DFT results

1. Zr2SiGe [No. 31]: PET-MAD-S 1.6 (machine-learned potential) (remark: without LO-TO splitting) maximum zone-center phonon frequency (no LO-TO splitting) 329 cm⁻¹
2. stishovite (SiO2), (110) slab, 9.0 Å film: r²SCAN calculated energy gap 4.45 eV; vs lab value: bulk SiO2 (P42/mnm): optical gap = 8.75 eV (single crystal, 290 K, optical absorption threshold)
3. HfYC4 [No. 47]: PET-OMat-S (machine-learned potential) modulus of rigidity (Hill average) 88.43 GPa, Hill-averaged Young's modulus 226.6 GPa
4. SnHfS2Se2 [No. 10], freestanding sheet, 2 layers: PBE+D3(BJ) mean nearest-neighbour distance 2.605 angstrom, thickness between the outermost atoms 9.298 angstrom, avg. interlayer spacing 6.019 angstrom
5. AlSb [No. 216]: revTPSS calculated largest gap near E_F 1.213 eV, calculated E_LUMO − E_HOMO 1.213 eV; vs lab value: band gap = 1.6 eV (300 K)
6. In2GaTe2Se [P3m1], Si substituting for Ga, 1 in 4: GGA-PBEsol substitution energy E_sub 0.91 eV
7. NiFe5 [No. 65]: GGA-PBE V/N 11.7 Å^3/atom
8. SrBaGe2O6 [No. 123], neutral Ge on the Sr site, 40-atom cell: GGA-PBE (remark: doubtful) density of states N(E) averaged over approximately E_F ± 0.4 eV 0.038 states/eV per atom
9. SnIn [No. 12], (010) slab, 11.3 Å film: AM05 (remark: doubtful: it includes the strain energy of another functional's geometry) specific surface energy 0.43 J m-2
10. Mo2SSe3 [P3m1], neutral Se vacancy (site 1 of 3), 24-atom cell, from the pure elements: PBE+D3(BJ) formation energy 3.08 eV
11. zinc-blende CdS [No. 216], (110) slab, 6.3 Å film: HSE06@PBE conduction band minimum below the vacuum level 3.98 eV; vs lab value: CdS (P63mc): electron affinity = 4.5 eV
12. NiCo2Fe [No. 119], (100) slab, 7.0 Å film: GGA-PBEsol density of states N(E) averaged over approximately E_F ± 0.2 eV 1.125 states/eV per atom, spin polarization near the Fermi level -65.89 %, largest local spin magnetic moment μ_spin 2.896 μB
13. rock-salt TiN, (110) slab, 5.9 Å film: GGA-PBE (remark: doubtful: it includes the strain energy of another functional's geometry) specific surface energy 2.74 J m-2
14. Zn4MgS5 [No. 82], (100) slab, 17.1 Å film: PBEsol+D3 (remark: doubtful: it includes the strain energy of another functional's geometry) specific surface energy 1.32 J m-2
15. Ni2Pd3VSi2Ge [No. 6]: GGA-PBE density of states N(E) averaged over approximately E_F ± 0.4 eV 0.657 states/eV per atom, spin polarization near the Fermi level -1.56 %, largest local spin magnetic moment μ_spin 1.003 μB
16. wurtzite AlN: HSE06@PBE calculated energy gap 5.60 eV; vs lab value: band gap = 6.2 eV (wurtzite, 298 K)
17. Sr2LaFeO6 [R-3], Ba substituting for Sr, 1 in 6: GGA-PBE substitution energy E_sub 0.12 eV
18. WHfC [No. 156]: GGA-PBEsol (remark: without LO-TO splitting) maximum zone-center phonon frequency (no LO-TO splitting) 660 cm⁻¹
19. Ga3InAsPSb2 [No. 8], (010) slab, 6.3 Å film: r²SCAN conduction band minimum below the vacuum level 4.69 eV
20. MoWAs2I2 [No. 6], freestanding sheet, 2 layers: PBE+D3(BJ) (remark: doubtful) WF 3.20 eV
21. HfY2O5 [No. 63], (001) slab, 16.3 Å film: SevenNet-0 (machine-learned potential) specific surface energy 1.18 J m-2
22. MoV4Ta [No. 216], neutral B in an interstitial position, 24-atom cell, from the pure elements: r²SCAN (remark: doubtful: it includes the strain energy of another functional's geometry) formation energy 1.03 eV
23. Zr2Sn2S5Se3, sheet: GGA-PBE (remark: doubtful: it includes the strain energy of another functional's geometry) formation energy from the elements -0.87 eV per atom
24. LaSeBr [No. 62], (010) slab, 4.5 Å film: GGA-PBE calculated E_g^dir 2.814 eV
25. TiNbN2 [P-6m2]: GGA-PBE Debye temperature from elastic wave velocities 735.8 K
26. fluorite-type Al2Pt [No. 225], (111) slab, 10.2 Å film: GGA-PBEsol density of states N(E) averaged over approximately E_F ± 0.2 eV 0.417 states/eV per atom
27. Ge2SiC [P3m1], P substituting for Si, 1 in 9: GGA-PBEsol a 3.547 angstrom, unit cell dimension c 5.986 angstrom, average nearest-neighbor distance at the doped site 1.861 angstrom, change in cell volume per atom 0.022 %
28. ReW, (010)-oriented film, about 9 Å thick ({110} on the underlying cubic axes), with Ru for the outermost Re: GGA-PBEsol WF 5.20 eV
29. zinc-blende SiGe, (110) slab, 3.9 Å film, hydrogen-capped: PBE0@PBE calculated energy gap 3.54 eV; vs lab value: Si0.5Ge0.5 (alloy, amorphous): optical gap = 1.45 eV (film, hydrogenated a-Si,Ge:H, about 50 at.% Ge, glow discharge, Tauc plot)
30. Co7Hf4Ge6 [No. 229], Al incorporated on the Co sublattice (6-fold site), 1 in 14: GGA-PBEsol a 7.793 angstrom, average distance from the dopant site to its 6 nearest neighbors 2.566 angstrom, change in cell volume per atom 2.154 %
31. CrSr2O4Cl [No. 57], neutral vacant O site (site 2 of 2), 32-atom cell: HSE (remark: doubtful) calculated largest gap near E_F 1.615 eV
32. Ga2SeS [No. 156], freestanding sheet, 1 layer: r²SCAN+D3(BJ) (remark: doubtful) conduction band minimum below the vacuum level 3.53 eV